## S (P3<sub>2</sub>21)
HSE06+D3 results
volume: 26.8 Å³ per atom
experiment: S (Fddd): volume = 25.32 Å³/atom (diffraction)

## Heusler Co<sub>2</sub>HfSn (Fm-3m)
LDA results
DOS within ~0.4 eV of E<sub>F</sub>: 0.815 states/eV per atom
near-E<sub>F</sub> spin polarization: -15.68 %
largest local spin magnetic moment μ<sub>spin</sub>: 0.586 Bohr magnetons

## Pb<sub>4</sub>S<sub>2</sub>Se<sub>3</sub>Zn (R-3m)
GGA-PBEsol results
enthalpy of formation: -0.50 eV atom⁻¹

## MnPd5Bi (P4/mmm), spins parallel
GAM results
net magnetization: 0.67 μB/atom

## NbPdTa (P4/nmm)
LAK results
volume: 17.8 Å³ per atom

## CdMgS<sub>4</sub>SnZn (I-4)
PET-OMat-S (machine-learned potential) results
enthalpy of formation: -0.73 eV atom⁻¹

## delafossite LaCuO2 (R-3m), -0.8% biaxial strain in the (10-10) plane
GGA-PBEsol results
electron effective mass m*: 0.71 m₀

## CrPt<sub>6</sub>Re (P4/mmm)
LDA results
net magnetization: 0.48 μB/atom